{"compound": "dicalcium cuprate", "space_group": "No. 71", "method": "PBE+D3", "lattice parameter along the a axis [angstrom]": 3.234, "length of lattice vector b [angstrom]": 3.795, "c-axis lattice parameter [angstrom]": 12.096, "expt.": "a = 3.259, b = 3.779, c = 12.239 Å (diffraction, on the paper's own axes)"}
{"compound": "HfAu3", "space_group": "Pmmn", "method": "SCAN", "lattice parameter along the a axis [angstrom]": 4.781, "length of lattice vector b [angstrom]": 6.006, "c-axis lattice parameter [angstrom]": 4.867}
{"compound": "triuranium silicide", "space_group": "No. 140", "method": "optB88-vdW", "lattice parameter along the a axis [angstrom]": 6.041, "c-axis lattice parameter [angstrom]": 8.596, "expt.": "a = 6.02, c = 8.68 Å (tetragonal face-centered)"}
{"compound": "orthorhombic yttrium(III) fluoride", "space_group": "No. 62", "method": "SCAN", "lattice parameter along the a axis [angstrom]": 6.370, "length of lattice vector b [angstrom]": 6.853, "c-axis lattice parameter [angstrom]": 4.362, "expt.": "a = 6.354, b = 6.854, c = 4.395 Å (diffraction, on the paper's own axes)"}